Calculated properties

FeB (Pnma), spins ferromagnetic
functional: PBEsol
lattice constant a: 5.315 Å
lattice constant b: 2.941 Å
lattice constant c: 3.958 Å
density: 7.157 g/cm³
mean distance to the nearest neighbour: 1.955 Å
observed: FeB (Pnma): a = 5.493 Å (polycrystal, XRD, on the paper's own axes), density = 6.75 g/cm³

La2TaNbO8 (C2), -0.75% biaxial strain in the (100) plane
functional: r²SCAN
lattice constant a: 7.267 Å
lattice constant b: 11.41 Å
lattice constant c: 5.140 Å
density: 6.851 g/cm³
mean distance to the nearest neighbour: 1.982 Å
shortest distance from Ta to its first shell of neighbours: 1.870 Å

Cd1 Hg2 Se3 (P3m1, #156)
functional: PBEsol
lattice constant a: 4.333 Å
lattice constant c: 10.59 Å
density: 7.237 g/cm³
mean distance to the nearest neighbour: 2.649 Å

Li2 Nb1 Os1 S6 (R-3, #148), under 8 GPa pressure
functional: PBEsol
lattice constant a: 5.882 Å
lattice constant c: 15.51 Å
density: 5.248 g/cm³
mean distance to the nearest neighbour: 2.309 Å
shortest distance from Nb to its first shell of neighbours: 2.382 Å
longest distance from Nb to its first shell of neighbours: 2.382 Å

Ga1 Ni2 Sb1 (Pmn2_1, #31)
functional: PBEsol
lattice constant a: 3.669 Å
lattice constant b: 5.503 Å
lattice constant c: 5.839 Å
density: 8.703 g/cm³
mean distance to the nearest neighbour: 2.423 Å
shortest distance from Sb to its first shell of neighbours: 2.471 Å

Co3 Fe1 Ni3 Pd1 (P-4m2, #115), [001] axis strained uniaxially by -1.2%
functional: PBEsol
lattice constant a: 3.560 Å
lattice constant c: 6.957 Å
density: 9.702 g/cm³
mean distance to the nearest neighbour: 2.458 Å
shortest distance from Co to its first shell of neighbours: 2.433 Å
longest distance from Co to its first shell of neighbours: 2.546 Å

Ge7 Si2 Sn1 (R3m, #160), (0001) biaxial strain, ε = +1.5%
functional: PBE
lattice constant a: 4.150 Å
lattice constant c: 49.91 Å
density: 4.572 g/cm³
mean distance to the nearest neighbour: 2.483 Å
shortest distance from Si to its first shell of neighbours: 2.428 Å
longest distance from Si to its first shell of neighbours: 2.509 Å

Hf1 O8 Si3 (C2, #5), [001] axis strained uniaxially by -0.8%
functional: PBE
lattice constant a: 7.544 Å
lattice constant b: 7.680 Å
lattice constant c: 7.543 Å
density: 2.969 g/cm³
mean distance to the nearest neighbour: 1.653 Å
shortest distance from Hf to its first shell of neighbours: 1.937 Å

beta-cristobalite silica (I-42d, #122), (001) biaxial strain, ε = +1%
functional: PBE
lattice constant a: 5.092 Å
lattice constant c: 7.357 Å
density: 2.092 g/cm³
mean distance to the nearest neighbour: 1.625 Å
shortest distance from Si to its first shell of neighbours: 1.625 Å
longest distance from Si to its first shell of neighbours: 1.625 Å
observed: unstrained SiO2 (amorphous, fused quartz fiber): density = 2.2 g/cm³; unstrained SiO2 (β-cristobalite, I-42d): a = 5.07, c = 7.17 Å

Ge6 Si5 Sn1 (P3m1, #156), (0001) biaxial strain, ε = +3%
functional: PBEsol
lattice constant a: 4.081 Å
lattice constant c: 19.51 Å
density: 4.100 g/cm³
mean distance to the nearest neighbour: 2.437 Å
shortest distance from Sn to its first shell of neighbours: 2.572 Å
longest distance from Sn to its first shell of neighbours: 2.646 Å

MnP-type PdSi (Pnma), +3% biaxial strain in the (010) plane
functional: PBEsol
lattice constant a: 5.710 Å
lattice constant b: 3.272 Å
lattice constant c: 6.270 Å
density: 7.625 g/cm³
mean distance to the nearest neighbour: 2.459 Å
shortest distance from Pd to its first shell of neighbours: 2.459 Å
observed: PdSi (Pnma): a = 5.617, b = 3.391, c = 6.153 Å (diffraction, on the paper's own axes); unstrained PdSi (MnP type, Pnma): density = 7.62 g/cm³ (X-ray density)

HfZr3O8 (R-3m)
functional: PBEsol
lattice constant a: 3.575 Å
lattice constant c: 35.02 Å
density: 7.456 g/cm³
mean distance to the nearest neighbour: 2.183 Å